Simulation summary

crystal, space group, system, theory, remark, magnetization M [μ_B/atom], lab value
CoNi3B2, Fmm2, -0.75% biaxial strain in the (001) plane, LDA, -, 0.08, -
tetragonal BaVSb₂, I4/mmm, -, LDA, -, 0.00, -
monoclinic sodium ferrite, C2/m, -, r2SCAN, doubtful, 0.00, "NaFeO2 (R-3m): saturation moment per atom = 1.25 μB (in a saturating field, pulsed-field magnetization to 25 T)"
tetragonal HfZr₂MoO₈, P4̄m2, -, HSE06@PBE, -, 0.17, -
monoclinic Ba₂Co₂In, C2, -, PBE, -, 0.00, -
Fe2Mn, I4/mmm, -3% uniaxial strain along [110], LAK, -, 3.15, -
tetragonal Mn₆GeSi, P4/mmm, at the lattice parameters of Ru₆GeSi, PBE, -, 1.89, -
tetragonal La₂CoSnO₆, P4/mmm, at a pressure of 9 GPa, PBEsol, doubtful, 0.05, -
trigonal Na₂Mn₂Ge₂O₇, P3̄1m, -, r2SCAN, -, 0.00, -
tetragonal Fe₃Co₃Ga₂C, P4mm, ε_biax = -0.5% in the (001) plane, PBE, -, 0.80, -
tetragonal HfZrCrN₃, I4mm, -, WC, -, 0.45, -
Cr3NbN4, P4/mmm, -, r²SCAN+rVV10, -, 1.02, -